DFT results

formula; space group; case; theory; remark; result; experimental value
CdGeAs2; P-4m2; -; PBEsol; -; "DOS near E_F (about ±0.2 eV) 0.187 states/eV per atom; average v_F 3.919 10⁵ m/s; G_VRH 22.03 GPa; VRH Young's modulus 58.79 GPa; elastic stiffness constant C11 81.32 GPa; elastic stiffness constant C12 43.94 GPa"; CdGeAs2 (I-42d): shear modulus 28 GPa, Young's modulus 76.2 GPa
tetragonal ZrRhAu₂; P4/mmm, tetragonal; -; PBEsol+DMFT; -; "maximum long-time d-shell magnetic moment in the paramagnetic phase 0.069 Bohr magnetons; largest instantaneous d-electron local moment 1.197 Bohr magnetons; effective mass enhancement 1.032"; -
tetragonal Y₂SiTe; I4₁/amd, tetragonal; -; PBEsol; -; lowest zone-centre optic mode frequency (negative when imaginary) 68.84 cm-1; -
monoclinic Hf₃S₅Se; Cm, monoclinic; -; TASK; -; directionally averaged hole effective mass (harmonic mean) 0.885 m₀; -
zinc-blende ZnSe; F-43m; -; TM; -; calculated smallest valence-to-conduction band gap at the same k-point 1.601 eV; band gap 2.58 eV (298 K)
rhombohedral Sr₂FeCuO₆; R3̄, rhombohedral; with the lattice vectors of Sr₂FeAuO₆; AM05; -; "DOS near E_F (about ±0.2 eV) 0.657 states/eV per atom; spin polarisation near the Fermi level -45.63 %; largest on-site spin moment 2.463 Bohr magnetons"; -
trigonal TiW₂O₈; P3̄m1, trigonal; -; r2SCAN+rVV10; -; directionally averaged hole effective mass (harmonic mean) 3.295 m₀; -
MnAg8; I4/mmm; -; optB88-vdW; "not the ground state; doubtful: it includes the strain energy of another functional's geometry"; formation energy from the elements 0.1 eV per atom; -
MgCd2Hg2Te5; R3m; +2% biaxial strain in the (0001) plane, other dimensions held; r²SCAN; -; calculated bandgap energy 0.3 eV; -
monoclinic Mo₃S₄SeTe; Cm, monoclinic; 4 GPa; rVV10; -; average volume per atom 19 Å3/atom; -
trigonal Ba₃Se₂Te; P3̄m1, trigonal; -; PET-OMAD-S (machine-learned potential); without LO-TO splitting; highest Γ-point phonon frequency 142 cm-1; -
monoclinic Ga₅NPAs₃; Cm, monoclinic; -; r2SCAN+D3(BJ)-ATM; -; average volume per atom 19 Å3/atom; -
tetragonal YScIn₂N₄; I4̄m2, tetragonal; biaxially strained by +3% in the (001) plane; LDA; -; calculated smallest valence-to-conduction band gap at the same k-point 1.381 eV; -
Ca3NSb; P63/mmc; -; PET-MAD-S 1.6 (machine-learned potential); -; formation energy from the elements -1.2 eV per atom; -
tetragonal HfAg₅; P4/mmm, tetragonal; -; HSE06; -; DOS near E_F (about ±0.2 eV) 0.444 states/eV per atom; -
K2NiCl4; P4/mmm; -; LDA; -; m_e* 1.09 m₀; -
rhombohedral YCoF₆; R3̄, rhombohedral; with the lattice vectors of InCoF₆; PBEsol; without LO-TO splitting; highest Γ-point phonon frequency 588 cm-1; -
Nb3Si2; P4/mbm; -; optB88-vdW; -; average volume per atom 16 Å3/atom; -
SrV2O6; C2/m; at 2 GPa; r²SCAN; -; "lowest zone-centre optic mode frequency (negative when imaginary) 96.84 cm-1; ε_∞ (isotropic average) 4.716; directionally averaged long-wavelength refractive index 2.172"; -
triclinic CdGaAlSSe₃; P1, triclinic; biaxially strained by +2% in the (001) plane, cell otherwise fixed; PBEsol; without LO-TO splitting; highest Γ-point phonon frequency 399 cm-1; -
rhombohedral YInSSe; R3m, rhombohedral; -; r²SCAN; -; calculated smallest valence-to-conduction band gap at the same k-point 2.385 eV; -
MgCdSSe; R3m; -1.5% biaxial strain in the (0001) plane; r²SCAN; -; "lowest zone-centre optic mode frequency (negative when imaginary) 50.98 cm-1; isotropic average of the lattice thermal conductivity tensor at 300 K 9.389 W m⁻¹ K⁻¹; lattice thermal conductivity κ_⊥ (normal to c) at 300 K 10.27 W m⁻¹ K⁻¹; lattice thermal conductivity in the c direction at 300 K 7.621 W m⁻¹ K⁻¹; isotopically pure lattice thermal conductivity κ_pure at 300 K, averaged over x, y and z 9.710 W m⁻¹ K⁻¹"; -
tetragonal AuIn₃Sb₂Te₂; P4̄m2, tetragonal; -; optB88-vdW; -; bulk modulus B_0 39 GPa; -
rhombohedral KNbO3; R3m; -; LDA; -; formation energy from the elements -2.9 eV per atom; KNbO3 (orthorhombic perovskite, Amm2): formation enthalpy -1336 kJ/mol (powder, 298 K, oxide melt solution calorimetry with thermochemical cycle)